Calculated properties

When Ni2CoV3Si3 (Amm2, no. 38) is calculated with r2SCAN, the maximum local magnetic moment is 1.40 μ_B, the saturation magnetization is 0.00 T, the absolute spin polarisation at the Fermi level is 0.00 % and the E(lowest non-FM order) − E(FM) is -32 meV per magnetic atom.
When hexagonal Co2Ge is calculated with r2SCAN, the maximum local magnetic moment is 1.57 μ_B, the saturation magnetization is 0.00 T, the absolute spin polarisation at the Fermi level is 0.00 % and the E(lowest non-FM order) − E(FM) is -34 meV per magnetic atom.
We ran r2SCAN on Cr3NaK2H12 (C2/c, no. 15) and found that its maximum local magnetic moment is 2.10 μ_B, its saturation magnetization is 0.00 T and its E(lowest non-FM order) − E(FM) is -101 meV per magnetic atom.
When In3WO6 (R3) is calculated with r2SCAN+U (remark: the magnetic order is undecided), the maximum local magnetic moment is 1.53 μ_B, the saturation magnetization is 0.00 T, the absolute spin polarisation at the Fermi level is 0.00 % and the E(lowest non-FM order) − E(FM) is -26 meV per magnetic atom.
We ran r2SCAN+U on VSiO3 (C2/c, no. 15) and found that its maximum local magnetic moment is 2.25 μ_B, its saturation magnetization is 0.00 T and its E(lowest non-FM order) − E(FM) is -146 meV per magnetic atom.
When MnNiCu2Al2 (P4/mmm) is calculated with r2SCAN, the maximum local magnetic moment is 3.90 μ_B, the saturation magnetization is 0.00 T, the absolute spin polarisation at the Fermi level is 0.00 % and the E(lowest non-FM order) − E(FM) is -14.8 meV per magnetic atom.
When perovskite CrInO3 is calculated with r2SCAN, the maximum local magnetic moment is 2.38 μ_B, the saturation magnetization is 0.00 T and the E(lowest non-FM order) − E(FM) is -23 meV per magnetic atom. As measured, it has an ordered moment of 2.5 μB (for Cr, at 1.5 K, by neutron diffraction, on a polycrystal).
When IrCa3O5 (Pnma, no. 62) is calculated with r2SCAN, the maximum local magnetic moment is 0.47 μ_B, the saturation magnetization is 0.00 T and the E(lowest non-FM order) − E(FM) is -3 meV per magnetic atom.